DFT results

| formula | symmetry | case | functional | remark | result | measured |
|---|---|---|---|---|---|---|
| WMoN2 | P-3m1 | +2.4% biaxial strain in the (0001) plane | DFT-PBEsol | - | volume 10.3 Å³/atom | - |
| ZrSiO4 | Cmmm, orthorhombic | - | HSE06@PBE | - | calculated band gap 3.40 eV | ZrSiO4 (body-centred tetragonal, I41/amd): band gap = 6.5 eV (approximate experimental value) |
| Pt2Ge | P63/mmc, hexagonal | with the lattice vectors of Co2Ge | DFT-PBE | - | mean distance to the nearest neighbour 2.374 Å; mean distance from the Pt site to its first shell of neighbours 2.569 Å | - |
| TaTiBa2O6 | P4/mmm, tetragonal | - | PBEsol+U | - | density of states within about 0.2 eV of the Fermi level 0.206 states/eV per atom | - |
| Ta3Mn3YGe6 | P6mm, hexagonal | - | PET-OMat-S (machine-learned potential) | without LO-TO splitting | highest zone-center phonon 288 cm-1 | - |
| Hf3ZrSi4 | Pm, monoclinic | (001) biaxial strain, ε = -2.4% | DFT-PBE | - | longest distance from Zr to its first shell of neighbours 2.923 Å; strain normal to the (001) plane 2.128 % | - |
| VMoW2S8 | Pmm2, orthorhombic | (010) biaxial strain, ε = +1.5% | PBE+D3(BJ) | - | calculated band gap 0.00 eV | - |
| Ga4P2AsSb | P-42m, tetragonal | - | GFN1-xTB (tight binding) | without LO-TO splitting | highest zone-center phonon 287 cm-1 | - |
| B2 AlNi | - | - | DFT-r2SCAN | - | density of states within about 0.2 eV of the Fermi level 0.400 states/eV per atom; mean Fermi velocity 7.555 10⁵ m/s; shear modulus (Hill average) 84.17 GPa; Young's modulus (Hill average) 219.2 GPa; elastic constant C11 239.4 GPa; elastic constant C12 157.1 GPa | shear modulus = 71.5 GPa (B2, 298 K), Young's modulus = 193 GPa (polycrystal, 295 K), C11 = 212 GPa (B2, single crystal, 298 K), C12 = 135.4 GPa (single crystal) |
| PtIrO4 | Cmmm, orthorhombic | uniaxial strain ∥ [100]: -1% | DFT-PBE | - | volume 11.1 Å³/atom | - |
| Pt2SnSSe5 | - | two-dimensional crystal, uniaxial ΔL/L_0 = +0.5% along the in-plane direction orthogonal to a shortest lattice vector | DFT-PBE | - | lattice constant a 3.752 Å; lattice constant b 19.52 Å; mean distance to the nearest neighbour 2.514 Å; height between the outermost atoms 3.024 Å; shortest distance from S to its first shell of neighbours 2.412 Å; longest distance from S to its first shell of neighbours 2.446 Å | - |
| TiZrPb2O6 | P4mm, tetragonal | (001) biaxial strain, ε = -2% | SevenNet-l3i5+D3(BJ) (machine-learned potential) | - | volume 13.8 Å³/atom | - |
| NbTaN2 | P-6m2, hexagonal | - | PET-OMat-S (machine-learned potential) | - | elastic constant C44 154.4 GPa | - |
| Ir3Ru3MoTi | P4mm, tetragonal | - | vdW-DF2 | - | density of states within about 0.2 eV of the Fermi level 0.973 states/eV per atom | - |
| SnSi2Ge3 | I-4m2, tetragonal | (001) biaxial strain, ε = +3% | DFT-PBEsol | - | strain normal to the (001) plane -2.584 % | - |
| Ta2PbO6 | Pnma, orthorhombic | under uniaxial strain of +1.6% in the [001] direction, other dimensions fixed | DFT-PBEsol | - | electron effective mass 1.10 m_e | - |
| ReMoS3Se | P3m1, trigonal | - | TPSS | - | magnetic moment 0.10 μB/atom | - |
| matlockite-type BaFCl | P4/nmm | - | DFT-r2SCAN | - | lattice constant a 4.400 Å; density 4.551 g/cm³; mean distance to the nearest neighbour 2.839 Å; shortest distance from Cl to its first shell of neighbours 3.219 Å; longest distance from Cl to its first shell of neighbours 3.355 Å | a = 4.394 Å, density = 4.51 g/cm³ (tetragonal, 291 K) |
| 211 MAX phase AlCr2C | - | - | DFT-r2SCAN | - | density of states within about 0.2 eV of the Fermi level 0.726 states/eV per atom | - |
| GeSi2N4 | P21/m | +2% uniaxial strain along [010], other dimensions held | GFN1-xTB (tight binding) | - | electron effective mass 0.95 m_e | - |
| Heusler SnFe2V | - | - | SevenNet-0 (machine-learned potential) | not the ground state | elastic constant C11 173.6 GPa; elastic constant C12 143.1 GPa; elastic constant C44 -55.22 GPa | - |
| m-ZrLi2O3 | - | - | DFT-PBEsol | - | calculated band gap 3.85 eV | smallest direct gap = 5.5 eV (powder, UV-vis diffuse reflectance) |
| SnSi4Ge5 | I-4m2 | - | GFN1-xTB (tight binding) | - | bulk modulus 74 GPa | - |
| AgTe3 | Im-3m, cubic | under uniaxial strain of +1.5% in the [111] direction, other dimensions fixed | DFT (LDA) | - | energy relative to the unstrained cell 1.599 meV/atom; uniaxial stress, positive in tension 1.268 GPa | - |
| ZnMgCd2Te4 | C2, monoclinic | - | PET-OMat-S (machine-learned potential) | - | volume 34.1 Å³/atom | - |
| rock-salt LaP | Fm-3m | - | PET-OMAD-S (machine-learned potential) | without LO-TO splitting | highest zone-center phonon 146 cm-1 | - |
| MoNbN2 | P-6m2, hexagonal | (0001) biaxial strain, ε = +2% | DFT-r2SCAN | - | density of states within about 0.2 eV of the Fermi level 0.500 states/eV per atom; mean Fermi velocity 3.685 10⁵ m/s; energy relative to the unstrained cell 17.33 meV/atom; mean in-plane stress, positive in tension 12.97 GPa | - |
| Ge4SeTe3 | C2/m | at 2 GPa | GLLB-SC | - | calculated band gap 0.48 eV | - |
| 2H-ZnS | - | - | HSE06@PBE | - | calculated band gap 3.38 eV | band gap = 3.91 eV (2H, 2 K, gap at Gamma) |
| ReWS4 | P-3m1, trigonal | - | DFT (LDA) | doubtful | density of states within about 0.4 eV of the Fermi level 0.449 states/eV per atom | - |
| Sc2ZrSiO7 | Cmc21 | - | DFT (LDA) | doubtful: it includes the strain energy of another functional's geometry | formation energy -3.48 eV/atom | - |
| W2Nb3Si3 | P63/mcm, hexagonal | - | MACE-MPA-0 (machine-learned potential) | - | elastic constant C44 57.82 GPa | - |